Relaxed structures from a DFT study of B on O's site in LaAlO3 (R-3c)

They can include metastable forms and reference structures, such as a clean host or a free molecule. Learned potentials proposed many of the starting structures, and made any amorphous part.

A periodic cell (Al40BLa40O119, charge -3), relaxed in r2SCAN:
200
Lattice="-2.6844 -4.6495 13.1107 8.0532 7.7492 8.7405 -13.4219 1.5498 4.3702" pbc="T T T"
O -2.885 0.004 3.269
La 0.102 0.004 3.274
O -1.298 2.235 3.272
O 1.356 2.646 3.381
Al -8.04 1.531 4.344
Al -2.679 1.553 4.365
O -9.412 0.75 5.308
La -2.658 -1.526 5.445
O -6.757 0.643 5.444
O -1.426 0.667 5.483
O -4.095 0.908 5.457
O -7.937 3.081 5.485
La -5.386 3.083 5.481
O -2.549 3.109 5.472
La -0.008 3.112 5.461
O 2.844 3.16 5.49
O 1.246 1.056 5.641
Al -5.364 0.009 6.558
Al 0.002 0.024 6.574
Al 2.684 4.658 6.554
O -1.259 -0.928 7.623
O -3.932 -0.64 7.642
B -10.848 1.55 7.649
La -8.208 1.553 7.646
O -5.45 1.552 7.65
La -2.699 1.56 7.648
O 1.408 3.738 7.649
O -6.609 4.019 7.636
La 5.372 6.193 7.638
O -6.603 -0.918 7.655
O -0.22 1.535 7.733
O -3.94 3.758 7.664
O -9.278 3.949 7.729
O -1.271 4.025 7.661
O 4.106 3.998 7.654
Al -2.675 -1.544 8.734
Al -5.37 3.095 8.736
Al -0.007 3.103 8.754
Al -10.751 3.18 8.796
La -10.716 0.083 9.723
O -1.408 -2.457 9.809
O -4.095 -2.166 9.841
O -13.243 0.03 9.797
O -7.935 0.023 9.804
La -5.382 0.019 9.817
O -2.502 0.017 9.821
La 0.013 0.003 9.834
O -4.094 2.202 9.846
O 1.268 2.202 9.848
La -8.06 4.631 9.823
La 2.691 4.65 9.83
O -5.21 4.652 9.831
La -2.69 4.659 9.832
O 0.173 4.654 9.826
O -1.411 6.83 9.807
O 3.952 6.834 9.821
O 1.281 7.088 9.795
O 6.624 7.095 9.801
O -6.759 2.462 9.853
O -1.424 2.507 9.877
O -9.414 2.357 9.99
Al -5.359 -3.085 10.931
Al -8.039 1.57 10.949
Al -2.681 1.558 10.933
Al -5.375 6.209 10.91
Al 0.016 6.195 10.904
Al 5.379 6.205 10.924
O -5.581 7.783 11.928
O -0.085 7.751 11.941
O -3.945 -3.706 12.032
O -5.541 -1.552 12.024
La -2.654 -1.553 12.03
La -13.386 -1.528 12
La -8.064 -1.542 12.003
O -0.156 -1.501 11.957
O -9.294 0.644 12.047
O -3.939 0.629 12.01
O 1.426 0.655 12.018
O -12.01 0.902 12.042
O -6.619 0.889 12.003
O -1.261 0.936 12.03
La -10.719 3.099 12.014
La -5.379 3.107 12.022
O -2.86 3.103 12.036
La 0.009 3.106 12.022
O 2.535 3.101 12.022
O -6.629 5.299 12.021
O -1.259 5.286 11.996
O 4.096 5.29 12.005
O 1.431 5.549 12.005
O -3.956 5.569 12.004
La 2.681 7.746 12.016
La -2.666 7.759 12.017
O -10.879 -1.595 12.078
O -8.133 3.087 12.102
Al -10.729 -0.003 13.105
Al -5.361 -0.009 13.102
Al 0.006 -0.006 13.11
Al -2.687 4.645 13.103
Al -8.041 4.652 13.125
Al 2.692 4.653 13.109
O -4.12 8.258 14.022
O -7.894 -3.101 14.202
La -5.348 -3.111 14.215
O -2.509 -3.117 14.229
O -9.466 -0.908 14.212
O -4.097 -0.926 14.176
O -12.146 -0.637 14.207
O -6.784 -0.632 14.211
O -1.424 -0.625 14.195
O -5.205 1.549 14.195
La 2.693 1.547 14.204
O -10.574 1.552 14.214
La -8.05 1.551 14.212
La -2.682 1.556 14.212
O 0.17 1.556 14.198
O -1.401 3.738 14.199
O 3.962 3.741 14.196
O -6.779 3.757 14.237
O -9.467 4.017 14.221
O -4.109 4.011 14.218
O 1.282 4.006 14.198
O -7.911 6.201 14.198
La -5.371 6.195 14.204
O -2.52 6.151 14.159
La -0.005 6.219 14.204
O 2.856 6.199 14.2
Al -2.695 7.674 15.236
Al -13.415 -1.542 15.297
Al -8.052 -1.546 15.298
Al -2.688 -1.527 15.306
Al -10.732 3.103 15.301
Al -5.371 3.097 15.311
Al 0.022 3.092 15.294
O -2.908 0.067 16.342
O -4.008 6.653 16.278
O -1.219 6.903 16.297
O -14.697 -2.443 16.355
O -9.313 -2.443 16.398
O -11.986 -2.196 16.361
O -6.647 -2.187 16.395
La -10.756 -0.009 16.399
O -8.222 -0.004 16.39
La -5.375 -0.013 16.391
La 0.034 -0.004 16.384
O -6.635 2.147 16.376
O -1.258 2.19 16.38
O 1.451 2.45 16.374
O -9.312 2.463 16.395
O -3.955 2.485 16.402
O -0.079 4.585 16.422
La -8.052 4.662 16.39
La -2.649 4.659 16.387
La 2.695 4.654 16.38
O 5.207 4.661 16.387
O -6.661 7.074 16.387
O -5.593 4.586 16.453
Al -8.049 1.54 17.477
Al -2.689 1.561 17.47
Al 2.709 1.562 17.472
Al -5.37 6.186 17.469
Al 0.016 6.175 17.471
O -6.796 0.636 18.578
O -12.134 0.67 18.558
O -1.427 0.655 18.565
O -9.462 0.895 18.556
O -4.108 0.918 18.578
O 1.279 0.923 18.565
O -7.886 3.104 18.571
La -5.359 3.108 18.567
O -2.523 3.101 18.571
La 0.007 3.107 18.561
O 2.86 3.114 18.571
O -4.103 5.292 18.584
O 1.281 5.311 18.585
O -1.39 5.53 18.581
O -6.78 5.589 18.599
La -13.403 -1.628 18.679
Al -10.726 0.029 19.668
Al -5.375 0.008 19.669
Al -8.038 4.667 19.668
Al -2.673 4.663 19.66
O -0.146 1.543 20.746
O -10.818 1.618 20.709
O -5.531 1.559 20.748
La -2.677 1.551 20.749
O -3.935 3.723 20.746
O 1.43 3.73 20.749
O -6.613 4.027 20.749
O -1.249 3.996 20.75
La -8.057 1.555 20.76
O -9.284 3.771 20.766
Al -5.361 3.104 21.838
Al 0.013 3.097 21.841
O -9.47 2.177 22.914
O -6.786 2.461 22.92
La -2.676 4.649 22.932
La -8.035 4.66 22.935
O -5.199 4.652 22.928
Al -8.05 4.639 26.198

A periodic cell (Al40BLa40O119, charge -1, atomic moments summing to 1.2 μB), relaxed in r2SCAN:
200
Lattice="-2.6844 -4.6495 13.1107 8.0532 7.7492 8.7405 -13.4219 1.5498 4.3702" pbc="T T T"
O -1.322 2.217 3.226
O -2.875 0.004 3.276
La -0.015 0.004 3.276
O 1.344 2.623 3.409
Al -8.046 1.537 4.356
Al -2.686 1.556 4.372
O -6.727 0.645 5.401
O -1.377 0.658 5.419
O -9.397 0.814 5.422
La -2.675 -1.542 5.459
O -4.054 0.903 5.515
O -7.892 3.081 5.489
La -5.373 3.093 5.472
O -2.512 3.106 5.466
La -0.01 3.123 5.477
O 2.896 3.154 5.5
O 1.287 1.029 5.635
Al -5.364 0.005 6.556
Al 0.006 0.021 6.565
Al 2.688 4.663 6.562
O -6.656 -0.907 7.601
O -1.3 -0.92 7.575
O -9.321 -0.768 7.639
B -10.903 1.552 7.646
La -8.103 1.55 7.644
O -5.551 1.554 7.644
O -3.986 3.748 7.606
O 1.375 3.743 7.606
La 5.368 6.2 7.644
O -3.984 -0.639 7.701
O -0.233 1.537 7.709
La -2.693 1.554 7.653
O -9.324 3.871 7.657
O -6.657 4.015 7.691
O -1.309 4.012 7.702
O 4.07 4.014 7.71
Al -2.674 -1.545 8.738
Al -5.367 3.099 8.74
Al -0.002 3.102 8.752
Al -10.752 3.216 8.809
O -1.362 -2.449 9.772
O -13.191 0.031 9.79
La -10.709 0.013 9.81
O -7.892 0.017 9.808
La -5.371 0.006 9.827
O -2.475 0.009 9.826
La 0.014 0.003 9.836
O -4.056 2.192 9.783
O 1.308 2.2 9.798
La -8.042 4.645 9.828
O -5.181 4.648 9.835
La 2.693 4.649 9.834
La -2.682 4.654 9.833
O 0.201 4.653 9.827
O -1.373 6.838 9.772
O 3.996 6.844 9.78
O -4.048 -2.182 9.891
O -9.402 2.281 9.87
O -6.732 2.453 9.888
O -1.38 2.485 9.91
O 1.318 7.095 9.864
O 6.674 7.1 9.871
Al -5.357 -3.09 10.931
Al -8.047 1.562 10.938
Al -2.681 1.554 10.929
Al -5.37 6.204 10.916
Al 0.011 6.194 10.913
Al 5.373 6.198 10.924
O -10.914 -1.56 12.031
La -2.67 -1.55 12.023
La -13.408 -1.538 12.008
La -8.057 -1.547 12.015
O -5.564 -1.548 12.018
O -0.18 -1.535 12
O -9.351 0.643 11.978
O -3.986 0.637 11.962
O 1.384 0.651 11.972
La -10.727 3.105 12.027
La -5.377 3.1 12.022
O -2.887 3.098 12.025
La 0.007 3.101 12.02
O 2.509 3.101 12.021
O -6.669 5.298 11.977
O -1.297 5.279 11.951
O 4.062 5.301 11.968
La -2.671 7.748 12.006
O -0.148 7.75 11.972
La 2.681 7.749 12.013
O -5.595 7.773 11.957
O -3.984 -3.717 12.09
O -12.046 0.898 12.074
O -6.671 0.893 12.06
O -1.302 0.916 12.073
O -8.203 3.098 12.058
O -3.99 5.561 12.055
O 1.388 5.551 12.059
Al -10.732 -0.001 13.11
Al -5.362 -0.007 13.107
Al 0.007 0.001 13.111
Al -2.681 4.636 13.101
Al -8.048 4.651 13.12
Al 2.692 4.652 13.109
Al -5.361 9.285 13.1
O -4.077 8.279 14.031
O -4.05 -0.927 14.132
O -1.367 3.726 14.149
La -10.727 -3.1 14.197
O -7.865 -3.102 14.205
La -5.359 -3.102 14.206
O -2.456 -3.126 14.248
O -9.421 -0.904 14.153
O -1.375 -0.642 14.243
O -10.547 1.549 14.207
La -8.046 1.549 14.206
O -5.175 1.542 14.201
La -2.679 1.548 14.208
O 0.202 1.546 14.208
La 2.7 1.553 14.206
O -6.742 3.745 14.17
O 4.001 3.75 14.155
O 1.318 4.001 14.244
O -2.471 6.147 14.163
O -7.872 6.196 14.21
La -5.375 6.181 14.196
La 0.012 6.205 14.202
O 2.879 6.199 14.205
O -12.102 -0.647 14.255
O -6.736 -0.649 14.258
O -9.429 4.006 14.259
O -4.068 4.002 14.256
Al -2.694 7.636 15.226
Al -13.415 -1.546 15.294
Al -8.052 -1.55 15.298
Al -2.68 -1.528 15.308
Al -10.733 3.101 15.3
Al -5.371 3.094 15.306
Al 0.017 3.094 15.294
O -14.73 -2.44 16.332
O -9.362 -2.443 16.343
O -6.677 2.163 16.331
O -1.298 2.196 16.34
O -4.018 6.678 16.26
O -12.038 -2.192 16.43
O -6.687 -2.2 16.444
La -10.743 -0.001 16.39
O -8.244 -0.005 16.388
La -5.38 -0.003 16.392
La 0.021 0.017 16.389
O -2.924 0.053 16.351
O -9.356 2.452 16.436
O -3.995 2.474 16.448
O 1.402 2.456 16.431
O -5.613 4.602 16.431
La -2.665 4.635 16.386
O -0.141 4.612 16.403
La -8.063 4.65 16.388
La 2.688 4.651 16.384
O 5.18 4.658 16.392
O -6.683 7.095 16.439
Al -8.05 1.544 17.478
Al -2.688 1.556 17.476
Al 2.703 1.56 17.477
Al -5.365 6.184 17.468
Al 0.015 6.182 17.471
O -12.103 0.649 18.514
O -6.753 0.644 18.53
O -1.384 0.652 18.524
O -4.061 5.296 18.537
O 1.322 5.308 18.53
La -13.393 -1.558 18.591
O -9.426 0.894 18.608
O -4.067 0.912 18.623
O 1.315 0.926 18.619
O -7.863 3.107 18.568
La -5.364 3.104 18.573
O -2.493 3.101 18.575
La 0.012 3.105 18.566
O 2.891 3.109 18.58
O -1.361 5.544 18.627
O -6.739 5.585 18.64
Al -10.727 0.02 19.671
Al -5.374 0.006 19.669
Al -8.042 4.662 19.668
Al -2.677 4.651 19.665
O -10.881 1.596 20.727
O -3.98 3.74 20.711
O 1.384 3.745 20.707
O -9.336 3.766 20.718
La -8.056 1.557 20.757
O -5.556 1.554 20.755
La -2.685 1.552 20.756
O -0.181 1.551 20.752
O -6.66 4.016 20.8
O -1.298 4.003 20.806
Al -5.363 3.102 21.844
Al 0.007 3.099 21.846
O -9.43 2.182 22.878
O -5.175 4.649 22.94
La -8.036 4.655 22.939
O -6.747 2.456 22.975

A periodic cell (Al40BLa40O119, charge +1, atomic moments summing to 1.2 μB), relaxed in r2SCAN:
200
Lattice="-2.6844 -4.6495 13.1107 8.0532 7.7492 8.7405 -13.4219 1.5498 4.3702" pbc="T T T"
O -2.844 0.009 3.251
La -0.008 -0.002 3.304
O -1.28 2.21 3.289
O 1.367 2.627 3.333
Al -8.054 1.536 4.346
Al -2.697 1.541 4.366
Al -13.405 1.552 4.394
O -6.763 0.632 5.428
O -9.454 0.826 5.403
O -4.102 0.883 5.444
La -5.363 3.104 5.445
O -1.442 0.627 5.463
O 1.201 1.042 5.492
O -7.938 3.07 5.493
O -2.57 3.086 5.484
La -0.09 3.144 5.487
O 2.933 3.076 5.604
Al -5.344 -0.016 6.537
Al -0.013 0.014 6.554
Al 2.692 4.661 6.571
O -6.625 -0.88 7.647
O -1.266 -0.916 7.645
O -9.293 -0.752 7.611
La -7.951 1.509 7.564
La -2.705 1.548 7.649
O -5.472 1.556 7.62
O -6.654 3.996 7.646
O -3.948 -0.652 7.65
O -0.19 1.546 7.673
O -3.968 3.762 7.662
O 1.393 3.763 7.654
O -9.38 3.909 7.673
O -1.291 4.01 7.662
O 4.1 4.073 7.709
La 5.38 6.208 7.66
B -10.601 1.523 7.964
Al -2.68 -1.559 8.735
Al -5.381 3.094 8.734
Al -0.022 3.099 8.748
Al -10.863 3.402 8.772
O -9.826 1.886 9.158
O -1.411 -2.47 9.824
O -4.089 -2.209 9.832
O -13.262 -0.001 9.823
La -5.336 -0.036 9.821
O -2.538 -0.006 9.832
La -0.019 -0.014 9.832
O -4.14 2.18 9.844
O 1.266 2.177 9.811
O -6.878 2.416 9.78
O -1.44 2.461 9.838
O -5.253 4.627 9.845
La -2.694 4.649 9.83
O 0.149 4.63 9.848
La 2.681 4.648 9.83
La -8.003 4.701 9.817
O -1.417 6.824 9.817
O 3.965 6.813 9.801
O 1.277 7.073 9.82
O 6.649 7.092 9.836
La -10.796 -0.215 9.91
O -7.892 -0.029 9.861
Al -5.361 -3.102 10.926
Al -2.69 1.545 10.927
Al -5.363 6.198 10.931
Al 0.002 6.189 10.917
Al 5.374 6.19 10.925
Al -7.952 1.467 10.978
O -8.326 3.101 11.842
O -9.355 0.678 11.929
O -3.948 -3.731 12.046
O -10.905 -1.578 12.022
La -8.041 -1.596 12.024
La -2.674 -1.556 12.029
O -5.535 -1.535 11.99
O -0.155 -1.547 12.003
O -3.945 0.638 12.023
O 1.41 0.653 12.002
O -12.018 0.904 12.015
O -1.264 0.914 12.013
La -5.337 3.117 12.029
O -2.845 3.097 12.013
La 0 3.095 12.008
O 2.538 3.106 11.986
O -6.652 5.288 12.007
O -1.267 5.293 12.011
O 4.099 5.3 12.013
O -3.96 5.537 12.01
O 1.416 5.557 12.024
O -5.502 7.746 12.033
La -2.674 7.741 12.013
La 2.685 7.742 12.008
O -0.134 7.755 11.973
O -6.615 0.937 12.067
La -10.806 3.102 12.065
Al -10.746 -0.005 13.105
Al -5.355 -0.012 13.117
Al 0 0 13.096
Al -8.07 4.646 13.088
Al -2.682 4.638 13.099
Al 2.689 4.644 13.101
O -9.448 -0.906 14.15
O -6.804 3.669 14.118
O -7.899 -3.124 14.22
La -5.363 -3.111 14.213
O -4.101 -0.949 14.172
O -12.15 -0.657 14.202
O -6.779 -0.663 14.196
O -1.42 -0.635 14.19
O -10.583 1.529 14.203
La -8.067 1.53 14.227
O -5.185 1.517 14.237
La -2.684 1.547 14.198
O 0.159 1.541 14.211
La 2.697 1.547 14.191
O -1.408 3.737 14.187
O 3.961 3.73 14.183
O -9.469 3.971 14.174
O -4.111 3.987 14.196
O 1.28 3.983 14.186
O -7.871 6.161 14.24
La -5.367 6.199 14.211
O -2.541 6.161 14.175
La 0.01 6.18 14.186
O 2.839 6.176 14.213
La 5.373 6.19 14.198
O -4.077 8.401 14.246
O -2.494 -3.108 14.252
Al -13.421 -1.558 15.299
Al -8.055 -1.555 15.286
Al -2.7 -1.521 15.294
Al -10.743 3.092 15.29
Al -5.38 3.086 15.288
Al 0.011 3.106 15.283
Al -2.657 7.649 15.265
O -2.905 0.058 16.333
La 0.035 0.086 16.344
O -14.686 -2.458 16.4
O -9.336 -2.431 16.379
O -12.011 -2.191 16.396
O -6.652 -2.188 16.399
La -10.749 -0.003 16.387
O -8.215 0.009 16.357
La -5.385 0 16.378
O -6.66 2.19 16.369
O -1.28 2.219 16.38
O -9.333 2.456 16.391
O -3.974 2.496 16.428
O 1.418 2.451 16.392
La -8.068 4.645 16.377
O -5.589 4.641 16.353
La -2.662 4.612 16.373
O -0.11 4.631 16.376
La 2.69 4.641 16.379
O 5.224 4.653 16.374
O -3.962 6.75 16.35
O -6.639 7.122 16.407
Al -8.062 1.543 17.474
Al -2.693 1.543 17.476
Al 2.7 1.565 17.479
Al -5.386 6.175 17.462
Al 0.018 6.178 17.473
O -1.399 0.595 18.523
O -12.137 0.653 18.534
La -13.392 -1.558 18.575
O -6.789 0.637 18.555
O -9.466 0.873 18.553
O -4.103 0.882 18.578
O 1.285 0.89 18.562
O -7.909 3.082 18.584
La -5.378 3.084 18.566
O -2.518 3.052 18.605
La 0.011 3.094 18.571
O 2.845 3.092 18.593
O -4.097 5.259 18.558
O 1.286 5.28 18.552
O -6.778 5.542 18.575
O -1.393 5.48 18.581
Al -10.746 0.015 19.663
Al -5.393 0.004 19.673
Al -8.051 4.647 19.663
Al -2.686 4.588 19.679
O -10.836 1.598 20.72
La -8.06 1.555 20.747
O -5.538 1.554 20.743
O -0.169 1.572 20.718
La -2.686 1.534 20.764
O -3.957 3.725 20.76
O -9.314 3.775 20.767
O 1.411 3.759 20.759
O -6.64 4.005 20.768
O -1.274 4.006 20.787
La -5.401 6.183 20.774
Al -5.372 3.088 21.848
Al 0 3.085 21.848
O -9.452 2.204 22.942
O -6.785 2.436 22.94
La -2.685 4.637 22.938
La -8.051 4.642 22.951
O -5.217 4.634 22.951

A periodic cell (Al40BLa40O119, charge +3), relaxed in r2SCAN with forces of up to 0.10 eV/Å left:
200
Lattice="-2.6844 -4.6495 13.1107 8.0532 7.7492 8.7405 -13.4219 1.5498 4.3702" pbc="T T T"
O -2.806 -0.023 3.29
La -0.039 -0.005 3.264
O -1.284 2.188 3.259
O 1.39 2.404 3.29
Al -7.959 1.629 4.334
Al -2.679 1.538 4.363
La -5.296 3.105 5.437
O -2.546 3.103 5.449
O 2.921 3.15 5.367
O -6.823 0.693 5.523
O -1.405 0.657 5.46
O -4.096 0.89 5.453
O 1.273 0.88 5.469
La -0.046 3.114 5.477
O -9.66 1.235 6.027
Al -5.309 -0.039 6.538
Al -0.001 -0.021 6.554
Al 2.694 4.645 6.557
Al -2.675 4.653 6.56
B -10.196 1.862 7.168
O -9.611 3.11 7.437
O -6.625 -0.9 7.644
O -1.272 -0.941 7.612
O -3.935 -0.714 7.619
La -2.676 1.537 7.65
O 1.419 3.686 7.584
O -3.984 3.763 7.615
O -1.277 3.964 7.643
O 4.095 3.965 7.642
O -9.348 -0.71 7.656
O -5.374 1.509 7.689
O -0.147 1.513 7.666
O -6.732 3.879 7.658
O 2.506 6.159 7.711
La 5.361 6.194 7.651
La -7.705 1.416 7.785
Al -2.67 -1.572 8.719
Al 0.014 3.091 8.729
Al 8.028 7.728 8.731
Al -5.317 3.113 8.762
Al -10.818 3.157 8.885
O -1.394 -2.438 9.808
O -13.253 0.01 9.799
O -7.885 -0.001 9.822
O -2.538 0.014 9.796
La 0.001 -0.005 9.813
O -9.474 2.211 9.844
O 1.288 2.211 9.833
La -2.662 4.643 9.834
La 2.693 4.64 9.831
O -5.232 4.675 9.791
O 0.181 4.682 9.779
O 3.956 6.862 9.843
O 6.644 7.1 9.847
O -4.074 -2.189 9.862
La -10.717 -0.039 9.874
La -5.307 -0.031 9.885
O -4.053 2.248 9.851
O -6.727 2.426 9.872
O -1.385 2.47 9.857
La -7.985 4.656 9.896
O -1.395 6.888 9.863
O 1.27 7.166 9.929
Al -2.664 1.562 10.925
Al -5.36 6.193 10.923
Al -0.003 6.2 10.944
Al 5.37 6.189 10.92
Al -8.047 1.534 10.953
O -3.976 -3.795 11.999
O -10.877 -1.573 12.036
La -8.035 -1.563 12.029
O -5.496 -1.579 12.05
La -2.747 -1.535 11.965
O -0.148 -1.523 11.971
O -9.325 0.62 11.997
O -3.96 0.628 11.983
O 1.425 0.635 12.008
O -12.01 0.868 12.02
O -6.639 0.866 12.027
O -1.271 0.89 12.004
O -8.189 3.069 12.045
La -5.345 3.087 12.034
La 0.007 3.102 11.999
O 2.544 3.081 12.039
O -1.272 5.247 11.963
O -6.647 5.278 11.989
O 4.094 5.286 11.998
O -3.96 5.513 12.008
O 1.398 5.533 12.028
O -5.507 7.718 12.043
La -2.724 7.735 11.951
La 2.727 7.726 11.997
La -10.726 3.077 12.074
O -2.826 3.068 12.071
O -0.256 7.734 12.213
Al -10.725 -0.012 13.11
Al -5.366 0.004 13.126
Al 0.006 0.056 13.085
Al -8.053 4.639 13.115
Al -2.667 4.648 13.104
Al 2.7 4.641 13.105
O -7.861 -3.07 14.15
O -2.461 6.268 14.1
La -5.357 -3.1 14.194
O -2.588 -3.079 14.159
O -9.444 -0.883 14.205
O -4.084 -0.865 14.209
O -12.111 -0.665 14.238
O -1.395 -0.659 14.195
O -6.758 -0.618 14.245
O -10.584 1.561 14.178
La -8.032 1.55 14.209
O -5.189 1.59 14.162
La -2.679 1.558 14.194
O 0.136 1.567 14.171
La 2.693 1.576 14.183
O -6.756 3.78 14.202
O -1.387 3.794 14.219
O 3.972 3.761 14.203
O -9.451 4.001 14.221
O 1.301 3.992 14.228
La 0.059 6.136 14.2
O -7.905 6.21 14.173
La -5.413 6.175 14.189
O 2.817 6.21 14.17
La 5.385 6.179 14.198
O -4.096 8.407 14.232
O -4.061 4.051 14.253
Al -13.422 -1.56 15.235
Al -8.034 -1.557 15.284
Al -2.705 -1.546 15.306
Al -10.727 3.1 15.299
Al -5.356 3.105 15.3
Al 0.011 3.09 15.294
Al -2.756 7.572 15.29
O -9.314 -2.519 16.306
O -14.728 -2.444 16.342
La -10.706 0.022 16.338
O -6.642 2.164 16.34
O -6.642 -2.223 16.388
O -8.214 -0.038 16.437
La -5.358 0.003 16.381
O -2.815 -0.018 16.405
La -0.032 0.053 16.385
O -1.284 2.195 16.364
O -9.326 2.418 16.384
O -3.959 2.423 16.394
O 1.406 2.358 16.365
La -8.044 4.642 16.389
O -5.519 4.623 16.426
La -2.662 4.587 16.419
O -0.105 4.609 16.427
La 2.693 4.622 16.396
O 5.203 4.581 16.431
O -3.964 6.828 16.382
O -6.639 7.073 16.38
O -12.062 -2.25 16.458
Al -2.681 1.538 17.488
Al 2.675 1.513 17.482
Al -8.031 1.559 17.477
Al -5.367 6.187 17.487
Al 0.007 6.163 17.497
La -13.605 -1.323 18.285
O -10.494 -1.47 18.456
O -7.865 3.134 18.515
O -2.527 3.106 18.55
O 2.849 3.118 18.506
O -12.144 0.641 18.601
O -6.751 0.678 18.571
O -1.392 0.656 18.57
O -4.071 0.89 18.597
O 1.286 0.942 18.631
O -9.416 0.976 18.637
La -5.358 3.093 18.569
La 0.009 3.093 18.592
O -4.073 5.309 18.573
O 1.297 5.315 18.583
O -1.385 5.54 18.613
O -6.762 5.573 18.613
Al -10.643 0.008 19.566
Al -8.047 4.628 19.657
Al -2.677 4.633 19.671
Al 2.682 4.624 19.659
O -9.355 3.646 20.691
O -3.962 3.731 20.736
O 1.401 3.703 20.714
La -5.367 6.18 20.735
O -10.98 1.349 20.849
La -8.014 1.549 20.762
O -5.496 1.525 20.795
La -2.683 1.544 20.763
O -6.657 3.95 20.757
O -1.286 3.964 20.776
Al -5.358 3.096 21.844
Al 0 3.096 21.861
O -9.454 2.212 22.938
La -8.064 4.641 22.928
O -5.213 4.66 22.914
La -2.677 4.652 22.913
O -6.76 2.459 22.973
